First-principles data

GGA-PBEsol gives hafnium monosilicide (HfSi) [Cmmm] (in the TiSi lattice) (remark: without LO-TO splitting) an ω_max(Γ) of 410 cm-1.
GGA-PBE gives CuNbO3 [R-3c] a cell volume per atom of 11.3 Å3/atom. When CuNbO3 (C2/m) is measured, the volume is 13.54 Å³/atom (diffraction).
HSE06@PBE predicts that AlGaB2N4 [P1] (P1 site ordering, fraction of unlike pairs = 54%) has a calculated energy band gap of 5.00 eV.
HSE06@PBE gives NbTaAl2N4O2 [P1] a calculated minimum direct band gap of 4.382 eV.
WC predicts that an ultrathin sheet of nickel dioxide (NiO2) (remark: without LO-TO splitting) has an ω_max(Γ) of 657 cm-1.
r²SCAN predicts that B2 GaCo [Pm-3m] has a cell volume per atom of 11.5 Å3/atom. Experiment gives it a volume of 11.92 Å³/atom (diffraction).
SevenNet-0 (machine-learned potential) predicts that Zr2CN [R-3m] (+1.5% biaxial strain in (0001), no Poisson relaxation) has an E_strained − E_unstrained of 9.356 meV/atom and a direction-averaged in-plane stress σ_ip (positive for tension) of 7.594 GPa.
MACE-MPA-0 (machine-learned potential) predicts that BaSnZr2O6 [Amm2] has a lowest zone-center optical phonon frequency (negative if imaginary) of -86.65 cm-1.
PET-OMat-S (machine-learned potential) predicts that hafnium titanate (HfTiO4) [P63] has a cell volume per atom of 27.5 Å3/atom.
GGA-PBEsol predicts that Sn2HfTiO6 [Amm2] has a formation enthalpy of -2.50 eV atom⁻¹.
PBE+U gives Ga9Co2Gd [P6/mmm] a cell volume per atom of 17.2 Å3/atom.
GGA-PBEsol gives SnZrSr2O6 [I4/m] (+2% biaxial strain in (110), no Poisson relaxation) a calculated minimum direct band gap of 3.818 eV.
rev-vdW-DF2 gives PtWP2F2 [P3m1] (under 1.5 GPa pressure) a cell volume per atom of 15.9 Å3/atom.
AM05 predicts that Ti2ZrHfO8 [Cmm2] (uniaxial [100] strain of -1%) (remark: doubtful: the result may have an error that comes from the set-up or the analysis) has a m_e* of 1.95 m0.
GGA-PBEsol predicts that lead fluoride (PbF2) [P41212] (remark: without LO-TO splitting) has an ω_max(Γ) of 364 cm-1. In experiments on PbF2 (Fm-3m), the highest zone-centre phonon is 257 cm⁻¹ (300 K, Raman scattering).
CHGNet 0.3.0 (machine-learned potential) gives Mo [Im-3m] (at 3 GPa) a cell volume per atom of 15.7 Å3/atom. In experiments on Mo (Im-3m) at ambient pressure, the volume is 15.58 Å³/atom (diffraction).